Computed values

## tetragonal NiRu$_3$Y$_4$ in No. 139, (100) surface, thickness t = 11.9 Å
HSE results
computed band gap E$_g$: 0.00 eV

## TeSe2, Bi substituting for Te in a sheet, 1 in 12
HSEsol results
total spin magnetic moment of the cell: 1 μB
largest single-site spin moment (m$_{max}$): 0.442 μB

## gunningite (H$_2$ZnSO$_5$), neutral vacant H site, supercell size: 36 atoms
HSE results
avg. 1NN radial relaxation around the defect (+ outward, − inward): -0.018 Å
largest displacement of a host atom: 0.768 Å

## TlFeBr3 in Pnma, (001) surface, 15.1 Å film
optPBE-vdW results
CBM depth below vacuum: 4.56 eV

## silicon phosphide, neutral vacant Si site in a sheet, supercell size: 64 atoms
LDA results
E$_{vac}$ − E$_F$: 5.57 eV

## RbMnBr3 in P63/mmc
GGA-PBEsol results
remark: not the ground state
volume per atom: 30.3 Å³/atom
observed: volume = 31.43 Å³/atom (diffraction)

## orthorhombic Sr$_3$SSe$_2$ in No. 71, neutral vacant Se site, 30-atom supercell, referenced to the pure elements
r²SCAN results
E$_f$: 5.16 eV

## orthorhombic Rb$_4$FrH$_5$ in No. 71
HSE results
computed band gap E$_g$: 3.52 eV